Simulation summary

According to PET-OMAD-S (machine-learned potential), trigonal Ru₂SrO₆ [P3̄1m] (+0.75% shear strain between [1-100] and [0001]) has a lowest zone-center optical phonon frequency (negative if imaginary) of 124.8 cm-1.

According to rVV10, monoclinic copper aluminum ditelluride (CuAlTe₂) [Pm] has a lowest zone-center optical phonon frequency (negative if imaginary) of 27.52 cm-1.

At the HSE level, tetragonal PbSrP [P4/nmm] (at 1.5 GPa) shows a lowest zone-center optical phonon frequency (negative if imaginary) of 42.02 cm-1.

At the PET-MAD-S 1.6 (machine-learned potential) level, rhombohedral ordered W₀.₅Mo₀.₅O₃ [R3m] (+2% uniaxial strain along [0001]) shows a lowest zone-center optical phonon frequency (negative if imaginary) of -46.76 cm-1.

At the r²SCAN level, orthorhombic Al₃AgNi₂ [Cmmm] shows a lowest zone-center optical phonon frequency (negative if imaginary) of 69.56 cm-1.

At the HSE level, tetragonal In₂RhIr [P4/mmm] shows a lowest zone-center optical phonon frequency (negative if imaginary) of 77.73 cm-1.

At the rVV10 level, tetragonal BiTl₄Sb₃ [I4/mmm] shows a lowest zone-center optical phonon frequency (negative if imaginary) of -83.06 cm-1.

According to rVV10, cubic hydrogen (H) [Pa3̄] (remark: doubtful: two programs disagree under rVV10) has a lowest zone-center optical phonon frequency (negative if imaginary) of 99.18 cm-1.

At the GGA-PBEsol level, tetragonal ordered MgS₀.₄Te₀.₆ [I4̄m2] (+5.4% shear strain between [110] and [001]) shows a lowest zone-center optical phonon frequency (negative if imaginary) of 39.19 cm-1, a direction-averaged optical dielectric constant of 5.285 and a direction-averaged n(0) of 2.299.

According to r²SCAN, monoclinic GaInSc₂N₄ [C2/m] has a lowest zone-center optical phonon frequency (negative if imaginary) of 111.0 cm-1, a direction-averaged optical dielectric constant of 8.119 and a direction-averaged n(0) of 2.849.

According to HSE, rhombohedral ordered CdS₀.₈Se₀.₂ [R3m] (at 8 GPa) has a lowest zone-center optical phonon frequency (negative if imaginary) of 17.26 cm-1.

At the r²SCAN level, rhombohedral ZrMgN₂ [R3̄m] shows a lowest zone-center optical phonon frequency (negative if imaginary) of 164.8 cm-1, a Tr(κ_L)/3 at room temperature of 16.57 W/mK, an in-plane (⊥ c) lattice thermal conductivity at room temperature of 19.01 W/mK, a c-axis lattice thermal conductivity at room temperature of 11.71 W/mK and an average lattice thermal conductivity of the isotopically pure crystal at room temperature of 17.15 W/mK.

According to r²SCAN, α-copper indium diselenide has a lowest zone-center optical phonon frequency (negative if imaginary) of 57.93 cm-1, a Tr(κ_L)/3 at room temperature of 7.769 W/mK, an in-plane (⊥ c) lattice thermal conductivity at room temperature of 7.744 W/mK, a c-axis lattice thermal conductivity at room temperature of 7.821 W/mK and an average lattice thermal conductivity of the isotopically pure crystal at room temperature of 7.812 W/mK. In experiments on it, the thermal conductivity is 0.086 W/(cm K) (273 K), the thermal conductivity is 0.086 W/(cm K), or 8.6 W/(m K) (chalcopyrite) and the thermal conductivity is 0.09 W/(cm K), or 9 W/(m K) (chalcopyrite).

At the CHGNet 0.3.0 (machine-learned potential) level, tetragonal SnMoW [I4/mmm] (-1% biaxial strain in the (001) plane) (remark: doubtful: it relaxed to a cell whose proportions differ from the given one's by over 8%) shows a lowest zone-center optical phonon frequency (negative if imaginary) of 36.69 cm-1.

At the PBEsol+D3 level, β-mercury sulfide (+1% uniaxial strain along [001], other dimensions held) (remark: doubtful: the differences between the cells may be largely numerical noise or rounding) shows a lowest zone-center optical phonon frequency (negative if imaginary) of 211.1 cm-1.

At the r²SCAN level, orthorhombic SnHgAg₂S₂Se₂ [Fmm2] shows a lowest zone-center optical phonon frequency (negative if imaginary) of 16.14 cm-1, a Tr(κ_L)/3 at room temperature of 0.446 W/mK and an average lattice thermal conductivity of the isotopically pure crystal at room temperature of 0.447 W/mK.

At the r²SCAN level, tetragonal TiBaLi₂O₄ [I4̄2m] (-0.75% uniaxial strain along [001]) shows a lowest zone-center optical phonon frequency (negative if imaginary) of 140.5 cm-1, a direction-averaged optical dielectric constant of 3.496, a direction-averaged n(0) of 1.870 and a birefringence n_∥ − n_⊥ relative to the optic axis of 0.035.

According to r²SCAN, tetragonal ordered MgS₀.₂Se₀.₈ [I4/mmm] (-0.75% biaxial strain in the (001) plane) has a lowest zone-center optical phonon frequency (negative if imaginary) of 69.77 cm-1, a direction-averaged optical dielectric constant of 5.577, a direction-averaged n(0) of 2.362 and a birefringence n_∥ − n_⊥ relative to the optic axis of 0.003.

According to rVV10, tetragonal ordered AuBr₀.₅I₀.₅ [P4̄2₁m] has a lowest zone-center optical phonon frequency (negative if imaginary) of 20.79 cm-1.

At the MACE-MPA-0 (machine-learned potential) level, monoclinic Nb₂Se₅ [C2/m] (remark: doubtful: it relaxed to a cell whose proportions differ from the given one's by over 8%) shows a lowest zone-center optical phonon frequency (negative if imaginary) of -43.28 cm-1.

At the GGA-PBEsol level, rhombohedral LiSr₂NaCl₆ [R3] shows a lowest zone-center optical phonon frequency (negative if imaginary) of 75.94 cm-1, a direction-averaged optical dielectric constant of 2.769, a direction-averaged n(0) of 1.664 and a birefringence n_∥ − n_⊥ relative to the optic axis of -0.009.

According to r²SCAN, monoclinic HfSc₂MgN₄ [P2/m] (+3% uniaxial strain along [100]) has a lowest zone-center optical phonon frequency (negative if imaginary) of 104.9 cm-1.

According to GGA-PBEsol, tetragonal barium tungstate has a lowest zone-center optical phonon frequency (negative if imaginary) of 58.70 cm-1, a direction-averaged optical dielectric constant of 3.548, a direction-averaged n(0) of 1.884 and a birefringence n_∥ − n_⊥ relative to the optic axis of 0.003. Measurements on BaWO4 (I41/a) find a refractive index of 1.84.

At the PET-OMAD-S (machine-learned potential) level, In2AlNP2 [I-4m2] shows a lowest zone-center optical phonon frequency (negative if imaginary) of 89.70 cm-1.

According to GGA-PBEsol, monoclinic HfCd₂O₄ [C2/m] (+2.25% biaxial strain in the (001) plane) has a lowest zone-center optical phonon frequency (negative if imaginary) of 52.41 cm-1.

At the PET-OMAD-S (machine-learned potential) level, cubic Ta₃HfCN₃ [Pm3̄m] shows a lowest zone-center optical phonon frequency (negative if imaginary) of -93.34 cm-1.

At the GGA-PBEsol level, rock-salt titanium nitride [Fm3̄m] (+2% biaxial strain in the (111) plane, other dimensions held) shows a lowest zone-center optical phonon frequency (negative if imaginary) of 487.5 cm-1.

According to HSE, monoclinic AlGa₄As₃N₂ [C2] (at 12 GPa) has a lowest zone-center optical phonon frequency (negative if imaginary) of 107.4 cm-1.

According to optPBE-vdW, tetragonal In₃AgAs₂S₂ [P4̄m2] (at 1.5 GPa) has a lowest zone-center optical phonon frequency (negative if imaginary) of 28.75 cm-1.

At the r²SCAN level, Cs2CaI4 [I4/mmm] (+1.6% biaxial strain in the (001) plane) shows a lowest zone-center optical phonon frequency (negative if imaginary) of 15.59 cm-1, a direction-averaged optical dielectric constant of 2.888, a direction-averaged n(0) of 1.700 and a birefringence n_∥ − n_⊥ relative to the optic axis of -0.006.

At the r²SCAN level, WZ indium arsenide (-4.5% biaxial strain in the (0001) plane) shows a lowest zone-center optical phonon frequency (negative if imaginary) of 38.00 cm-1, a Tr(κ_L)/3 at room temperature of 22.26 W/mK, an in-plane (⊥ c) lattice thermal conductivity at room temperature of 20.47 W/mK, a c-axis lattice thermal conductivity at room temperature of 25.85 W/mK and an average lattice thermal conductivity of the isotopically pure crystal at room temperature of 22.31 W/mK. In the lab, InAs (P63mc) shows a thermal conductivity of 14 W/(m K) (nanostructure, 70 nm, along c, 295 K, 3-omega on suspended single nanowires).

According to r²SCAN, LiCa2PSe [P4/mmm] has a lowest zone-center optical phonon frequency (negative if imaginary) of -84.24 cm-1, a direction-averaged optical dielectric constant of 5.996 and a direction-averaged n(0) of 2.449.